Formula & Space group & System & observed & Method & Theoretical E$_g$ [eV] \\
\hline
Cu$_2$ZrY & Amm2 & on the lattice of YZrPd2 & - & HISS & 0.00 \\
indium nitride & F$\bar{4}$3m & -1.2% uniaxial strain along [111] & unstrained InN (zincblende, F-43m): band gap = 0.61 eV (direct) & LDA (VWN) & 0.00 \\
GaCd$_2$LiSe$_4$ & I$\bar{4}$ & - & - & HSE06 hybrid DFT & 2.24 \\
Al2PAs & P-4m2 & at 2 GPa & - & GGA-PBEsol & 1.07 \\
V3GaO8 & Cm & -2.4% uniaxial strain along [010] & - & r2SCAN meta-GGA & 0.00 \\
Co$_4$MoTa & F$\bar{4}$3m & on the lattice of HfMoCo4 & - & MS-PBEl & 0.00 \\
SO2Cl2 & Fdd2 & at 6 GPa & - & DD-r²SCANH & 7.29 \\
Pd$_2$VAl & P4/mmm & - & - & WC & 0.00 \\
SnZn$_3$Te$_4$ & I$\bar{4}$2m & - & - & AM05 & 0.21 \\
body-centered cubic vanadium & - & started as bcc & band gap = 0 eV (a metal, no gap) & GAM & 0.00 \\
CdZn$_2$HgSSe$_3$ & Cm & - & - & r²SCANh & 1.32 \\
Bi$_2$BaO$_6$ & P$\bar{3}$1m & - & optical gap = 2.6 eV (diffuse reflectance) & DFT-LDA & 1.46 \\
RuLaGe$_2$ & R$\bar{3}$m & on the lattice of LaNiGe2 & - & GGA-PBEsol & 0.00 \\
Al$_2$Ga$_3$PAs$_4$ & R3m & - & - & DD-r²SCANH & 2.05 \\
SnAlAgTe$_4$ & I$\bar{4}$ & - & - & HSE06 hybrid DFT & 1.32 \\
platinum silicide & P4/nmm & - & PtSi (phase not stated): band gap = 0 eV (metallic, no gap) & r2SCAN meta-GGA & 0.00 \\
Sn$_3$S$_5$Se & P31m & -1.5% biaxial strain in the (0001) plane & - & DFT-LDA & 1.10 \\
RuNbZrC & P$\bar{6}$m2 & - & - & HISS & 0.00 \\
AgInTe2 & P-4m2 & - & AgInTe2 (I-42d): band gap = 0.96 eV & DFT-LDA & 0.00 \\
aluminum antimonide & - & - & band gap = 1.63 eV (300 K) & GGA-PBEsol & 1.13 \\
Ga$_2$Au$_2$MgSr & P$\bar{3}$m1 & - & - & rev-vdW-DF2 & 0.00 \\
SrB$_2$SiS$_6$ & P1 & on the lattice of BaB2SiS6 & - & r²SCAN+D4 & 3.26 \\
ZnMg$_5$Te$_6$ & P$\bar{3}$1m & - & - & PBEsol+D3(BJ) & 0.00 \\
ZnTiSc$_2$N & P4/mmm & - & - & HSE06 hybrid DFT & 0.00 \\
Ag5F4Br & I4/m & - & - & r2SCAN meta-GGA & 0.34 \\
SnCuAu$_2$ & Pm & - & - & HSE06 hybrid DFT & 0.00 \\
magnesium orthovanadate & Cmce & +1.5% biaxial strain in the (100) plane & unstrained Mg3V2O8 (Cmce): optical gap = 3.85 eV (fundamental absorption boundary, optical absorption) & GGA-PBEsol & 3.32 \\
Mg2CdZnTe4 & P-4m2 & +1% biaxial strain in the (110) plane & - & N12-SX & 2.37 \\
HgBaNaSb & F$\bar{4}$3m & - & - & r²SCAN+rVV10 & 1.08 \\
Ag$_2$Lu$_2$Ba$_2$SeS$_5$ & Cm & - & - & rev-vdW-DF2 & 1.01 \\
In$_6$Zr$_3$HfMg$_2$ & I4mm & - & - & HSE06 hybrid DFT & 0.00 \\
FeRhF6 & R-3 & - & - & HSE06 hybrid DFT & 3.04 \\